First-principles data

Experimentally, FeNi3 (Pm-3m) has a C44 of 124 GPa (298 K). According to r²SCAN+D4, awaruite (FeNi3) has an elastic stiffness coefficient c33 of 304 GPa, an elastic stiffness coefficient c44 of 151 GPa and an elastic stiffness coefficient c66 of 151 GPa.

According to HSE06 hybrid DFT, MAX-phase Ti2GaN has an elastic stiffness coefficient c33 of 312 GPa, an elastic stiffness coefficient c44 of 133 GPa and an elastic stiffness coefficient c66 of 132 GPa.

At the vdW-DF2 level, bixbyite In2O3 [Ia-3] shows an elastic stiffness coefficient c33 of 200 GPa, an elastic stiffness coefficient c44 of 51.6 GPa and an elastic stiffness coefficient c66 of 51.6 GPa.

According to rev-vdW-DF2, NbSe3 [No. 11] has an elastic stiffness coefficient c33 of 96.9 GPa, an elastic stiffness coefficient c44 of 31.9 GPa and an elastic stiffness coefficient c66 of 18.2 GPa.

Experiment gives MgAl2O4 (Fd-3m) a C44 of 153 GPa (298 K). According to AM05, MgAl2O4 spinel has an elastic stiffness coefficient c33 of 263 GPa, an elastic stiffness coefficient c44 of 143 GPa and an elastic stiffness coefficient c66 of 143 GPa.

According to SCAN, NdScO3 [Pnma] has an elastic stiffness coefficient c33 of 305 GPa, an elastic stiffness coefficient c44 of 91.0 GPa and an elastic stiffness coefficient c66 of 107 GPa.

Measurements on Ru (P63/mmc) find a C33 of 624.2 GPa (hcp), a C44 of 181 GPa and a C66 of 187.5 GPa (hcp, 300 K). At the r²SCAN+rVV10 level, hcp Ru shows an elastic stiffness coefficient c33 of 713 GPa, an elastic stiffness coefficient c44 of 204 GPa and an elastic stiffness coefficient c66 of 212 GPa.

According to optB88-vdW, filled skutterudite LaFe4Sb12 has an elastic stiffness coefficient c33 of 188 GPa, an elastic stiffness coefficient c44 of 45.8 GPa and an elastic stiffness coefficient c66 of 45.8 GPa.

Experiment gives Cs2AgBiCl6 (Fm-3m) a C44 of 8.6 GPa (give or take 1, at 293 K, by Brillouin light scattering, on a single crystal). At the revPBE level, Cs2AgBiCl6 double perovskite [Fm-3m] shows an elastic stiffness coefficient c33 of 19.5 GPa, an elastic stiffness coefficient c44 of 7.1 GPa and an elastic stiffness coefficient c66 of 7.1 GPa.

At the DFT-LDA level, C14 TiCr2 [P63/mmc] shows an elastic stiffness coefficient c33 of 324 GPa, an elastic stiffness coefficient c44 of 56.3 GPa and an elastic stiffness coefficient c66 of 92.5 GPa.

In experiments on Pt (Fm-3m), the C44 is 73.4 GPa (single crystal, 300 K, inelastic X-ray scattering). At the r²SCAN+D4 level, Pt [Fm-3m] shows an elastic stiffness coefficient c33 of 342 GPa, an elastic stiffness coefficient c44 of 59.0 GPa and an elastic stiffness coefficient c66 of 59.0 GPa.

At the MS2 level, CaMgSi2O6 diopside shows an elastic stiffness coefficient c33 of 274 GPa, an elastic stiffness coefficient c44 of 80.8 GPa and an elastic stiffness coefficient c66 of 75.3 GPa.